Computed values

rhombohedral BaTiO3 [R3m], +0.8% biaxial strain in the (10-10) plane / HSE / calculated bandgap: 4.0 eV [lab value: unstrained BaTiO3 (P4mm): band gap = 3.1 eV (single crystal)]
In3GaAl2N6 [P3m1] / PET-OMat-S (machine-learned potential) / enthalpy of formation: -0.5 eV atom⁻¹
Ni2PI [Cm], +3.6% biaxial strain in the (001) plane / PET-MAD-S 1.6 (machine-learned potential) / average volume per atom: 18 A^3/atom
Ce2SnS5 [Pbam] / GGA-PBE / largest local spin magnetic moment μ_spin: 0.690 μ_B [lab value: ordered moment = 1.15 μB (for Ce, in the basal plane, 1.8 K, SQUID magnetometry)]